At the r2SCAN level, Suzuki-type MnNa6Cl8 shows a volume per atom of 23 Å³/atom. When it is measured, the volume is 23.59 Å³/atom (diffraction).